Computed values

trigonal Cd₂B (space group P3̄m1) (using the Mg₂B cell parameters) was studied in DFT (PBEsol), where its DOS near EF (about ±0.2 eV) equals 0.306 states/eV per atom, its free-carrier plasma energy averaged over all directions equals 7.954 eV, its basal-plane Drude plasma energy ħω_p equals 8.317 eV, its free-carrier plasma energy in the c direction equals 7.173 eV, its ⟨ρλ⟩ (orientational average) equals 9.370 10⁻¹⁶ Ω m² and its basal-plane resistivity scaling figure of merit (ρ0λ) equals 8.628 10⁻¹⁶ Ω m². triclinic LuBr₂Cl (space group P1) was studied in DD-r2SCANH, where its calculated min. direct gap equals 6.992 eV. Within r2SCAN meta-GGA, Mg3Cd3Se2Te4 (space group P3m1) (-0.5% biaxial strain in the (0001) plane) is found to have a calculated E_gap of 1.46 eV. Within DFT (PBEsol), rhombohedral Sn₃GeSi₆ (space group R3m) (under +1.12% shear between [0001] and [112̄0]) is found to have an E_strain of 0.343 meV atom⁻¹ and a τ_shear of 0.409 GPa. Within DFT-LDA, tetragonal LuTi₂InC (space group P4/mmm) is found to have a formation energy per atom of -0.55 eV/atom. Within HSE06 hybrid DFT, rhombohedral BSiPN₄ (space group R3) is found to have a calculated min. direct gap of 6.118 eV and a hole effective mass (harmonic mean over directions) of 1.122 m₀. tetragonal Ta₄FeCo (space group I422) was studied in SG4, where its DOS near EF (about ±0.2 eV) equals 1.002 states/eV per atom. MgZnO2 (space group P4/nmm) (+3% uniaxial strain along [100]) was studied in rMS-RPBEl, where its mean atomic volume equals 10.1 Å³/atom. monoclinic SnSi₄Ge₂C (space group Cm) (biaxial ε∥ = -3%, (001) plane) was studied in DFT (PBEsol) (remark: without LO-TO splitting), where its highest-frequency Γ mode without LO–TO splitting equals 755 cm⁻¹. Within r2SCAN meta-GGA, Cs2TiBr4Cl2 (space group I4/mmm) (on the lattice of Rb2TiBr4Cl2) is found to have a calculated E_gap of 1.76 eV. Within RS-DDH, trigonal SnSi₅C₆ (space group P3m1) is found to have a calculated min. direct gap of 3.371 eV. orthorhombic TaMoRhPt (space group Pmmm) was studied in HSE06 hybrid DFT, where its calculated E_gap equals 0.00 eV. monoclinic Na₂CuAg₃Cl₆ (space group C2) (biaxial ε∥ = -1.2%, (100) plane) was studied in DFT (PBEsol) (remark: without LO-TO splitting), where its highest-frequency Γ mode without LO–TO splitting equals 245 cm⁻¹. Within HSE06 hybrid DFT, orthorhombic CaNiO₂ (space group Cmcm) is found to have a highest spin magnetic moment among all atomic sites of 0.001 Bohr magnetons. rhombohedral Mn₃Te₄ (space group R3̄m) was studied in HSE06 hybrid DFT (remark: doubtful: it includes the strain energy of another functional's geometry), where its formation energy per atom equals -0.49 eV/atom. orthorhombic Cd₂Be₂S₃Se (space group Amm2) (external pressure of 2.5 GPa) was studied in r2SCAN meta-GGA, where its lattice constant a equals 3.693 Å, its unit cell dimension b equals 7.465 Å, its c lattice constant equals 11.28 Å, its mass density equals 4.463 g/cm³, its avg. NN distance rNN equals 2.242 Å and its shortest center-to-vertex distance in the S coordination polyhedron equals 2.134 Å. triclinic ZrTi₃S₈ (space group P1) was studied in GFN1-xTB (tight binding), where its hole effective mass (harmonic mean over directions) equals 0.402 m₀, its Voigt–Reuss–Hill shear modulus equals 29.34 GPa, its polycrystalline Young's modulus (Hill) equals 74.19 GPa, its highest Γ-point phonon frequency of the simulation cell equals 386.8 cm⁻¹, its mixing enthalpy with respect to P21/c TiS₂ and P21/c ZrS₂ equals -51.75 meV atom⁻¹ and its polycrystalline Poisson's ratio ν (Hill average) equals 0.265. Within r2SCAN meta-GGA, SrMgAg5 (space group I-4m2) is found to have a mean atomic volume of 20.7 Å³/atom. Within BLYP, Sc2Hf2O7 (space group C2/m) (remark: doubtful: it includes the strain energy of another functional's geometry) is found to have a formation energy per atom of -3.64 eV/atom. V2O5 (space group P-1) (at 12 GPa) was studied in GLLB-SC, where its calculated E_gap equals 2.61 eV. In the lab, V2O5 (orthorhombic Pmmn) at ambient pressure shows an optical gap of 2.08 eV (powder, 300 K, UV-vis diffuse reflectance). Within PET-OMAD-S (machine-learned potential), tetragonal Sr₂AuSb (space group P4/mmm) is found to have a bulk elastic modulus of 41 GPa. cubic Ag₂Sb (space group Fm3̄m) was studied in MACE-MPA-0 (machine-learned potential), where its formation energy per atom equals 0.09 eV/atom. trigonal SrTiP₂O₈ (space group P3̄) was studied in vdW-DF3-opt1, where its CBM effective mass equals 3.86 m₀. Within r2SCAN meta-GGA, rhombohedral AuCuF₆ (space group R3̄) (under +4.5% shear between [0001] and [112̄0]) (remark: doubtful) is found to have a lowest optical phonon frequency at Γ (imaginary shown as negative) of 59.59 cm⁻¹.